1. SnSc3O (Pm-3m): DFT (LDA) atomic volume 16.4 Å³/atom
2. HfSnSiGeO7 (P1), [001] axis strained uniaxially by -2.4%: rev-vdW-DF2 atomic volume 13.2 Å³/atom
3. W2MoTa3B6 (C2): r2SCAN+SOC atomic volume 10.7 Å³/atom
4. Au2Cu3 (I4/mmm), at 6 GPa: DFT (r2SCAN) atomic volume 13.4 Å³/atom
5. Zn2C (P-3m1): PET-MAD-S 1.6 (machine-learned potential) atomic volume 13.0 Å³/atom
6. TaAu (Cmme), at 10 GPa: SCAN+rVV10 atomic volume 16.3 Å³/atom
7. TiGeO4 (Cmmm): MACE-MPA-0 (machine-learned potential) atomic volume 10.2 Å³/atom
8. AlB2N3 (I-4m2), +0.75% biaxial strain in the (110) plane: PBEsol+D3(BJ) atomic volume 7.3 Å³/atom
9. Hg4Zn3Se2Te5 (R3m), +0.8% biaxial strain in the (11-20) plane: PET-OMAD-S (machine-learned potential) atomic volume 30.3 Å³/atom
10. AgIrZn2 (I-4m2): DFT (r2SCAN) atomic volume 14.6 Å³/atom
11. ordered Hf0.5Zr0.5STe (P3m1): r2SCAN+rVV10 atomic volume 27.2 Å³/atom
12. ScMgB4 (Pmma), superlattice, 2/2 stacking: DFT (LDA) atomic volume 9.4 Å³/atom
13. ScYB4 (Pmmm), superlattice, 1/1 stacking: r2SCAN+D3(BJ)-ATM atomic volume 11.0 Å³/atom
14. Sb (I4/mmm): MACE-MPA-0 (machine-learned potential) atomic volume 27.1 Å³/atom [experimental value: Sb (R-3m): volume 30.21 Å³/atom (299 K, diffraction)]
15. PtNO2F6 (Cmmm): HSE06+D3(BJ) (remark: doubtful: it relaxed to a cell whose proportions differ from the given one's by over 8%) atomic volume 13.9 Å³/atom
16. InCuMgTe3 (Cm): DFT (LDA) atomic volume 30.5 Å³/atom